| Crystal | Space group | System | expt. | Functional | Volume [Å³ per atom] |
|---|---|---|---|---|---|
| Cs3Tl2GaO6 | C2/m | -0.75% biaxial strain in the (010) plane | - | PBEsol | 16.6 |
| SnGePb4 | Cm | - | - | r2SCAN | 37.3 |
| hexagonal MoGa<sub>2</sub> | P6<sub>2</sub>22, no. 180 | - | - | PET-OMat-S (machine-learned potential) | 18.0 |
| trigonal C<sub>6</sub>H<sub>16</sub>ClN | P31c, no. 159 | 0.5 GPa | C6H16ClN (P31c) at ambient pressure: volume = 8.60 Å³/atom (120 K, diffraction) | rVV10 | 8.0 |
| Sr2LaFe3O9 | P-3m1 | +0.5% biaxial strain in the (0001) plane | - | SevenNet-l3i5 (machine-learned potential) | 12.1 |
| hexagonal Sn<sub>4</sub>B<sub>2</sub>TeSe | P-6m2, no. 187 | - | - | MS1 | 20.5 |
| monoclinic MgAl<sub>2</sub>Nb<sub>6</sub>C<sub>3</sub> | Cm, no. 8 | Cm configuration, 67% heteroatomic pairs | - | r2SCAN+D3(BJ) | 14.7 |
| hexagonal WTa<sub>2</sub>S<sub>4</sub>Se<sub>2</sub> | P-6m2, no. 187 | - | - | rev-vdW-DF2 | 20.2 |
| tetragonal Ti<sub>2</sub>TaMo<sub>5</sub> | P4/mmm, no. 123 | - | - | r2SCAN | 15.9 |
| CrZn | P4/nmm | spins parallel | - | PBEsol | 12.5 |
| cubic nickel monoaluminide (NiAl) | P2<sub>1</sub>3, no. 198 | - | NiAl (Pm-3m): volume = 11.96 Å³/atom (diffraction) | r2SCAN | 12.0 |
| cubic MoPd<sub>12</sub> | Im-3, no. 204 | - | - | PBEsol | 15.1 |
| cubic SrMoS<sub>3</sub> | Pm-3m, no. 221 | 3 GPa | - | PBEsol | 20.3 |
| rhombohedral Hg<sub>7</sub>Se<sub>5</sub>Te<sub>2</sub> | R3m, no. 160 | - | - | Stillinger-Weber (force field) | 29.7 |
| rhombohedral Ta<sub>7</sub>V | R-3m, no. 166 | - | - | SevenNet-l3i5 (machine-learned potential) | 17.8 |
| BaCaScTiO6 | F-43m | - | - | PBEsol | 12.8 |
| orthorhombic HfZr<sub>2</sub>Ru<sub>4</sub>Ge<sub>2</sub>Si<sub>2</sub> | Immm, no. 71 | - | - | r2SCAN+D3(BJ) | 15.7 |
| monoclinic Pb3SeSTe | C2/c | - | - | PBEsol | 29.2 |
| CrPd3As2 | Ibam | - | - | PBEsol | 15.1 |
| trigonal NaLiZnTe<sub>2</sub> | P3m1, no. 156 | - | - | PBEsol | 25.5 |
| Ti | Im-3m | - | volume = 17.68 Å³/atom (298 K, diffraction) | HSE06 | 17.2 |
| rhombohedral ZrTiSnS<sub>6</sub> | R-3, no. 148 | R-3 configuration, 100% heteroatomic pairs | - | rev-vdW-DF2 | 21.6 |
| Na3SF | Pm-3m | - | - | HSE06 | 17.1 |
| WVSTe3 | P3m1 | spins alternating (0001) planes | - | rev-vdW-DF2 | 23.2 |